| crystal | symmetry | system | theory | volume [Å³ per atom] | observed |
|---|---|---|---|---|---|
| MnNi7 | #187 | - | PET-OMat-S (machine-learned potential) | 11.1 | - |
| CaGePd3 | #74 | - | r2SCAN+rVV10 | 18.0 | - |
| Au2Cu | Cmcm | - | DFT (PBEsol) | 15.2 | - |
| Ag3Ga2Ni3 | #47 | - | DFT (PBEsol) | 13.5 | - |
| Ag3CuBr8 | R-3m | - | GFN1-xTB (tight binding) | 25.6 | - |
| Ba2SrFeO6 | Fm-3m | - | MS-PBEl | 15.3 | - |
| BaMgZn2 | #160 | - | vdW-DF-cx | 26.3 | - |
| CMgN2 | #166 | -1.5% biaxial strain in the (11-20) plane | MACE-MPA-0 (machine-learned potential) | 11.3 | - |
| BaO6RuSb2Sr2 | #156 | - | DFT (r2SCAN) | 16.0 | - |
| Ni2PbV | #11 | - | DFT (PBEsol) | 14.6 | - |
| CFe2Ge2LaY | #8 | +0.5% uniaxial strain along [100] | DFT (PBEsol) | 16.7 | - |
| ordered Sr2Si0.5Ge0.5O4 | #65 | - | DFT (PBEsol) | 12.4 | - |
| body-centered cubic Al | - | at 5 GPa | TM | 15.2 | Al (Fm-3m) at ambient pressure: volume 16.41 Å³/atom (diffraction) |
| Hf3Ni3Ge2Si | P-62m | +1.2% biaxial strain in the (10-10) plane | DFT (r2SCAN) | 15.0 | - |
| AlLuPd | #62 | -3% uniaxial strain along [001] | DFT (PBEsol) | 18.4 | - |
| Mn3OsSi4Y2 | #115 | - | PET-OMat-S (machine-learned potential) | 16.0 | - |